{"compound": "zinc gallate", "system": "freestanding sheet", "method": "PBEsol", "computed band gap [eV]": 0.60}
{"compound": "rhombohedral CaPbC2O6", "space_group": "R-3, #148", "method": "PBEsol", "remark": "doubtful", "hole mass (harmonic mean over directions) [m_e]": 2.916}
{"compound": "orthorhombic VMo3Ge4Si4", "space_group": "Imm2, #44", "method": "r2SCAN", "volume [Å³ per atom]": 14.1}
{"compound": "HgZn3Se4", "space_group": "P3m1", "method": "PBE", "mean electron effective mass [electron masses]": 0.06}
{"compound": "tetragonal platinum(II) sulfide", "system": "+1.5% biaxial strain parallel to (100)", "method": "PBEsol", "volume [Å³ per atom]": 18.6, "measured": "unstrained PtS (P42/mmc): volume = 18.36 Å³/atom (diffraction)"}
{"compound": "monoclinic Ga7AlP6Sb2", "space_group": "Pm, #6", "system": "-3% biaxial strain parallel to (001)", "method": "PBEsol", "energy relative to the unstrained cell [meV/atom]": 18.16, "mean in-plane stress, positive in tension [GPa]": -4.429}
{"compound": "monoclinic WRu3O8", "space_group": "C2/m, #12", "method": "PBEsol", "density of states within about 0.4 eV of the Fermi level [states/eV per atom]": 0.554}
{"compound": "PNbO4", "space_group": "Cmcm", "method": "PBE", "remark": "without LO-TO splitting", "highest zone-center phonon frequency [cm⁻¹]": 1017}